Calculated properties

With HSE06@PBE, we obtain for a sheet of monoclinic InSe [C2/m] (3 layers) a calculated bandgap of 1.9 eV. Experimentally, InSe (R3m) has a band gap of 1.39 eV (nanostructure, 7 layers, 300 K, Photoluminescence).
With DFT-LDA, we obtain for K4Ag2SbBi [Amm2] (remark: doubtful: it includes the strain energy of another functional's geometry) a formation energy from the elements of -0.3 eV per atom.
Calculations on a substitutional Si impurity at the As site (5-fold site) in CaBe2Ge2-type LaNi2As2 (12.5% Si-doped) with DFT (PBE) yield a length of lattice vector a of 4.258 Å, a cell length c of 9.509 Å, an average distance from the impurity site to the 5 nearest atoms of 2.352 Å and a change in average atomic volume of -0.447 %.
With DFT-LDA, we obtain for an atomically thin sheet of ordered GaTe0.25Se0.75 [P2/m] (1L) (remark: doubtful: it includes the strain energy of another functional's geometry) a formation energy from the elements of -0.4 eV per atom.
With DFT (PBEsol), we obtain for the matlockite-type BaFI (100) surface (6.9 Å thin film) an ionization potential of 4.8 eV.
Calculations on Mg3Cd3SeTe5 [Cm] with DFT (PBEsol) yield a hole eff. mass (directional harmonic avg.) of 0.329 m_e and an energy of mixing ΔE_mix (reference states: Cd6SeTe5 and Mg6SeTe5, both in space group Cm) of 3.024 meV atom⁻¹.
With DFT-LDA, we obtain for the AlCu (11-20) surface [P-6m2] (4.1 Å thin film) a calculated bandgap of 0.0 eV. When bulk AlCu (body-centered orthorhombic) is measured, the band gap is 0 eV (metallic, no gap).
Calculations on ordered Zr0.5Hf0.5N [P-6m2] with MACE-MPA-0 (machine-learned potential) yield a cell volume per atom of 12 A^3/atom.
With RPBE, we obtain for the ordered Ca2Si0.5Ge0.5 (101) surface [P4/mmm] (16.4 Å thin film) (remark: doubtful: it includes the strain energy of another functional's geometry) a specific surface energy of 0.4 J/m2.
Calculations on the TaWCO (11-20) surface [P3m1] (9.1 Å thin film) with DFT (PBE) yield a work function φ of 4.9 eV.
With PBEsol+D3(BJ), we obtain for an atomically thin sheet of Bi2Te3 an ionization potential of 5.3 eV.
Calculations on the B3 AlAs (110) surface (16.2 Å thin film) with PET-MAD-S 1.6 (machine-learned potential) yield a specific surface energy of 0.8 J/m2.
Calculations on a sheet of InGaSe2 [P63mc] (1 layer) with LDA+SOC (remark: doubtful) yield an ionization potential of 6.1 eV.
With PET-OMAD-S+D3(BJ) (machine-learned potential), we obtain for Sc4AlInN6 [C2/m] a transverse acoustic velocity vT in polycrystalline form of 5.210 km/s and an elastic-constant Debye temperature TD of 779.8 K.
With DFT-LDA, we obtain for a sheet of W2MoS4Se2 [Cm] (2 layers) (remark: doubtful) an ionization potential of 5.5 eV.
With DFT (PBEsol), we obtain for the orthorhombic InS (001) surface (3.9 Å thin film) an E_vac − E_CBM of 4.2 eV.